[DFT-PBEsol] monoclinic Zn6SeTe5 in Cm, monoclinic: lowest Γ-point phonon frequency excluding acoustic modes (imaginary reported as negative) = 42.03 cm^-1
[MACE-MPA-0 (machine-learned potential)] NbP in I41md, -0.5% biaxial strain in the (001) plane: lowest Γ-point phonon frequency excluding acoustic modes (imaginary reported as negative) = 141.3 cm^-1
[PET-MAD-S 1.6 (machine-learned potential)] Ge2SSe3 in C2, -1.6% uniaxial strain along [001]: lowest Γ-point phonon frequency excluding acoustic modes (imaginary reported as negative) = 60.07 cm^-1
[SevenNet-l3i5 (machine-learned potential)] rhombohedral ScBiMn2O6 in R3, rhombohedral: lowest Γ-point phonon frequency excluding acoustic modes (imaginary reported as negative) = 113.6 cm^-1
[DFT-PBEsol] orthorhombic LaAlO3 in Imma, orthorhombic, [100], [010] shear strain component = +1.12%: lowest Γ-point phonon frequency excluding acoustic modes (imaginary reported as negative) = 44.43 cm^-1, average ε∞ = 4.754, isotropically averaged refractive index n(λ → ∞) = 2.180; vs expt.: unstrained LaAlO3 (R-3c): refractive index = 2 (at 1240 nm, spectroscopic ellipsometry); unstrained LaAlO3 (perovskite, R-3c): electronic permittivity = 4.51 (single crystal, FTIR reflectivity with factorized TO-LO fit)
[DFT-PBE] hexagonal RuAl in P-6m2, hexagonal: lowest Γ-point phonon frequency excluding acoustic modes (imaginary reported as negative) = 226.4 cm^-1
[PET-OMat-S (machine-learned potential)] trigonal Pb2SiGe3 in P3m1, trigonal: lowest Γ-point phonon frequency excluding acoustic modes (imaginary reported as negative) = 22.26 cm^-1
[DFT-PBEsol] In4Se3S in Pm-3m: lowest Γ-point phonon frequency excluding acoustic modes (imaginary reported as negative) = 34.28 cm^-1
[CHGNet 0.3.0 (machine-learned potential)] cubic AgTaO3 in Pm-3m, cubic, (001) plane strained biaxially by -2%: lowest Γ-point phonon frequency excluding acoustic modes (imaginary reported as negative) = -180.4 cm^-1
[DFT-PBE] RbKSn2O3 in R-3m, -0.5% biaxial strain in the (0001) plane: lowest Γ-point phonon frequency excluding acoustic modes (imaginary reported as negative) = -64.45 cm^-1
[DFT-PBE] SiGe in R3m, +0.8% biaxial strain in the (0001) plane: lowest Γ-point phonon frequency excluding acoustic modes (imaginary reported as negative) = 90.48 cm^-1
[PET-OMat-S (machine-learned potential)] orthorhombic InAlNSb in Pmm2, orthorhombic (remark: doubtful: it relaxed to a cell whose proportions differ from the given one's by over 8%): lowest Γ-point phonon frequency excluding acoustic modes (imaginary reported as negative) = 53.39 cm^-1